DFT results

With MACE-MPA-0+D3(BJ) (machine-learned potential), we obtain for AlO6Sc2Y (space group R3) a bulk modulus of 176 GPa. With SevenNet-0 (machine-learned potential), we obtain for CSi (space group Imm2) a bulk modulus of 148 GPa. As measured, CSi (phase not stated) has a bulk modulus of 214 GPa (ceramic, armour-grade tile, density 3.155 g/cm3, ultrasonic). Calculations on HfMo2N6W3 (space group C2/m) with SevenNet-0 (machine-learned potential) yield a bulk modulus of 369 GPa. Calculations on PbSe5Sn4 (space group I4/mmm) with PBE yield a bulk modulus of 48 GPa. Calculations on HK (space group Fm-3m) with r2SCAN yield a bulk modulus of 15 GPa. Experiment gives HK (Fm-3m) a bulk modulus of 15.6 GPa (powder, high-pressure X-ray diffraction). Calculations on body-centered cubic Na with optB86b-vdW yield a bulk modulus of 8 GPa. Experiment gives Na (Im-3m) a bulk modulus of 6.8 GPa (300 K). With MACE-MPA-0 (machine-learned potential), we obtain for YZr3 (space group Pm-3m) a bulk modulus of 74 GPa. Calculations on tetragonal BaCu2S2 with PET-OMat-S (machine-learned potential) yield a bulk modulus of 69 GPa. With PET-OMAD-S (machine-learned potential), we obtain for HfN4Nb2Ta (space group P2/m) a bulk modulus of 305 GPa. With PBE, we obtain for face-centered cubic Ru a bulk modulus of 307 GPa. Experimentally, Ru (hcp, P63/mmc) has a bulk modulus of 320.8 GPa. Calculations on Co8Mg3Pd (space group P-4m2) with SevenNet-l3i5 (machine-learned potential) yield a bulk modulus of 135 GPa. Calculations on Mg3SSe2 (space group Imm2) with LDA yield a bulk modulus of 52 GPa. With MACE-MPA-0 (machine-learned potential), we obtain for AsLi2NPb (space group P4/mmm) a bulk modulus of 59 GPa. Calculations on CHfNV (space group R3m) with PET-OMAD-S (machine-learned potential) yield a bulk modulus of 267 GPa. With LDA, we obtain for zincblende CdTe (fixed HgTe cell) a bulk modulus of 44 GPa. Measurements on unstrained CdTe (F-43m) find a bulk modulus of 42.1 GPa. With GFN1-xTB (tight binding), we obtain for In3P2As (space group I-4m2) a bulk modulus of 62 GPa.